First-principles data

CdCuAgSiSe₄ [I-4, tetragonal] was studied in optB88-vdW, where its mean atomic volume equals 25.1 Å3/atom.

GaPdSc [P6₃/mmc, hexagonal] was studied in SCAN+rVV10, where its mean atomic volume equals 16.8 Å3/atom.

Within MEAM (force field), Ni₇V [Fm-3m, cubic] is found to have a mean atomic volume of 11.6 Å3/atom.

CrAgLiO₄ [I-4, tetragonal] (uniaxial [001] strain of +3.6%) was studied in PET-OMAD-S (machine-learned potential), where its mean atomic volume equals 14.3 Å3/atom.

AuGeSb [F-43m, cubic] (uniaxial [110] strain of +1%) was studied in r²SCAN, where its mean atomic volume equals 23.4 Å3/atom.

Within PBEsol, NiCa₂O₄ [I4/mmm, tetragonal] (NM calculation) is found to have a mean atomic volume of 11.2 Å3/atom.

CaGa2Se2Te2 [Cccm] was studied in WC, where its mean atomic volume equals 27.6 Å3/atom.

Within rev-vdW-DF2, Hf₃SSe₃Te₂ [Cm, monoclinic] (-1.6% (100) biaxial strain) is found to have a mean atomic volume of 25.8 Å3/atom.

WRuIr2O8 [Cmm2] (+2% uniaxial strain along [100]) was studied in r²SCAN, where its mean atomic volume equals 11.1 Å3/atom.

Sn₃Cu₆AgNi₂ [Imm2, orthorhombic] was studied in SevenNet-0 (machine-learned potential), where its mean atomic volume equals 14.5 Å3/atom.

CmPt₂ [Fd-3m, cubic] (uniaxial [111] strain of +1%) was studied in PBEsol, where its mean atomic volume equals 18.6 Å3/atom.

Mo3Ru4Co [Cmm2] was studied in OFR2, where its mean atomic volume equals 13.8 Å3/atom.

Within HSE06, TlKI₂ [R-3m, rhombohedral] (at 8 GPa) is found to have a mean atomic volume of 33.2 Å3/atom.

Within MS-B86bl, Sc4PdAg3 [P4/mmm] is found to have a mean atomic volume of 19.6 Å3/atom.

IrMn₂O₄ [P2/m, monoclinic] was studied in SevenNet-0 (machine-learned potential), where its mean atomic volume equals 11.9 Å3/atom.

Within MACE-MPA-0 (machine-learned potential), MgPt4Zn3 [I4/mmm] is found to have a mean atomic volume of 14.8 Å3/atom.

Within r²SCAN, Ag₂Ta₅W [P-4m2, tetragonal] is found to have a mean atomic volume of 17.4 Å3/atom.

WCaS₄ [P2/c, monoclinic] was studied in r²SCAN, where its mean atomic volume equals 22.2 Å3/atom.

Within PBEsol, Na2HgGeS4 [I-42m] is found to have a mean atomic volume of 25.0 Å3/atom.

Within PBEsol, CsCN [R3m, rhombohedral] is found to have a mean atomic volume of 24.1 Å3/atom.

Within WC, AuSrO₂ [C2/m, monoclinic] (uniaxial [010] strain of -0.5%) is found to have a mean atomic volume of 15.5 Å3/atom.

MnTe [P6₃/mmc, hexagonal] (-2% (0001) biaxial strain) was studied in PBEsol, where its mean atomic volume equals 21.0 Å3/atom. In the lab, unstrained MnTe (P63/mmc) shows a volume of 25.08 Å³/atom (diffraction).

Within LDA, Mg₂GeO₄ [I4/mmm, tetragonal] is found to have a mean atomic volume of 10.1 Å3/atom. In the lab, Mg2GeO4 (Fd-3m) shows a volume of 10.01 Å³/atom (diffraction).

Al₃CuNb₂ [R-3m, rhombohedral] was studied in N12, where its mean atomic volume equals 14.7 Å3/atom.

Within r²SCAN, NiRb₃O₂ [P4₂/mnm, tetragonal] (uniaxial [110] strain of +2.25%) is found to have a mean atomic volume of 24.2 Å3/atom.

Within PET-OMAD-S (machine-learned potential), Pt₃Se [Cmcm, orthorhombic] (at 8 GPa) is found to have a mean atomic volume of 15.5 Å3/atom.

Within r²SCAN, W₅Ta₂Ti [Pm, monoclinic] is found to have a mean atomic volume of 16.3 Å3/atom.

Within PBEsol, MnCaPH [P6₃mc, hexagonal] (remark: not the ground state) is found to have a mean atomic volume of 15.9 Å3/atom.

Within MACE-MPA-0 (machine-learned potential), Al₃Ir₇ [C2/m, monoclinic] is found to have a mean atomic volume of 14.2 Å3/atom.

Within MACE-MPA-0 (machine-learned potential), La4Te3 [R-3m] is found to have a mean atomic volume of 36.3 Å3/atom.

CS14 [R-3m] (at 4.5 GPa) was studied in r2SCAN+D3(BJ), where its mean atomic volume equals 20.8 Å3/atom. Experimentally, CS14 (R-3m) at ambient pressure has a volume of 25.30 Å³/atom (diffraction).

CrGa₂TeO₈ [Cmmm, orthorhombic] (-2.4% (001) biaxial strain) was studied in r²SCAN, where its mean atomic volume equals 9.9 Å3/atom.